Calculated properties

With r2SCAN+D3(BJ), we obtain for CdHg<sub>3</sub>O<sub>4</sub> in Pm (-2% (010) biaxial strain) an a of 3.406 Å, a cell length b of 5.375 Å, a cell parameter along the c axis of 6.703 Å, a volumetric mass density of 10.72 g/cm^3, a mean distance to the closest neighbouring atom of 2.039 Å and a shortest bond length from O to its first coordination sphere of 1.996 Å.
With PBEsol, we obtain for AgLaO<sub>2</sub> in R-3m a volume per atom of 19 Å3/atom.
With r2SCAN+rVV10, we obtain for Sn<sub>3</sub>PtS<sub>6</sub>Se<sub>2</sub> in P3m1 a volume per atom of 23 Å3/atom.
With MACE-MPA-0+D3(BJ) (machine-learned potential), we obtain for O1-NiO2 in P-3m1 (+1.2% shear strain between [1-100] and [0001]) (remark: doubtful: it relaxed to a cell whose proportions differ from the given one's by over 8%) a lowest optical phonon frequency at Γ (imaginary shown as negative) of 435.5 cm⁻¹.
Calculations on RuSe2 in C2/m (+2.4% shear strain between [001] and [010]) with HSE06+D3(BJ) yield a strain energy E<sub>s</sub> of 2.817 meV atom⁻¹ and a shear component of the stress tensor of 2.009 GPa.
With r2SCAN, we obtain for In<sub>2</sub>BAl<sub>2</sub>N<sub>5</sub> in R3m a calculated E<sub>g</sub>^dir of 1.133 eV.
Calculations on CuPbAsO<sub>4</sub> in P-1 (-0.75% (001) biaxial strain) with r2SCAN yield a calculated E<sub>g</sub>^dir of 2.333 eV.
Calculations on La3RuZn2 in P4/mmm with HISS yield a lowest optical phonon frequency at Γ (imaginary shown as negative) of 53.83 cm⁻¹.
Experimentally, unstrained LaScO3 (Pnma) has a static permittivity of 30 (298 K). Calculations on orthorhombic LaScO<sub>3</sub> ((001)-plane biaxial strain: +1.6%, cell clamped out of plane) with r2SCAN yield a static relative permittivity of 34.
With PBEsol, we obtain for TaRuPt<sub>4</sub> in F-43m a volumetric mass density of 18.59 g/cm^3, a mean distance to the closest neighbouring atom of 2.702 Å, an a of 7.240 Å and an average nearest-neighbor distance at the 6-coordinate Pt site of 2.560 Å.
As measured, unstrained PbHfO3 (perovskite, Pbam) has a band gap of 3.4 eV (optical measurement). Calculations on PbHfO<sub>3</sub> in R3m (-2.25% (0001) biaxial strain) with PBEsol yield a calculated bandgap energy of 2.9 eV.
With r2SCAN, we obtain for Ba<sub>2</sub>MgB<sub>2</sub>O<sub>6</sub> in R-3m (remark: without LO-TO splitting) an ω<sub>max</sub>(Γ) of 1216 cm⁻¹.